First-principles data

Formula, Symmetry, Theory, Volume per atom [Å³ per atom], lab value
SrAl2Te4, I422, r2SCAN+rVV10, 33, -
Ni4Zn2AlGe, No. 166, r2SCAN, 12, -
Hg11Te12, No. 111, r2SCAN+rVV10, 34, -
Hf4SbN4Te, No. 164, r2SCAN, 16, -
Mn8Sb15O29(AsO4), No. 6, r2SCAN+U, 16, -
Ag2AuIn3O6, No. 12, r2SCAN+rVV10, 15, -
Ag2AuSc3O6, P-3m1, r2SCAN, 14, -
Na2(BH4)Br, No. 88, r2SCAN+rVV10, 13, -
VW3C4, P63/mmc, PBEsol, 10, -
PbTiO3 (lead titanate), No. 227, HSE06, 13, PbTiO3 (P4mm): volume = 12.63 Å³/atom (diffraction)
CaIr, No. 141, r2SCAN, 24, -
K2ZnGeO4, Pca21, r2SCAN, 15, -
RuPt4Ga2, No. 72, r2SCAN, 15, -
Na2SrTeI2, No. 129, r2SCAN+rVV10, 35, -
Fe2SiO4 (iron orthosilicate), No. 148, r2SCAN+U, 13, Fe2SiO4 (Pnma): volume = 11.01 Å³/atom (diffraction)
Cd2In2Se5, No. 5, r2SCAN+rVV10, 28, -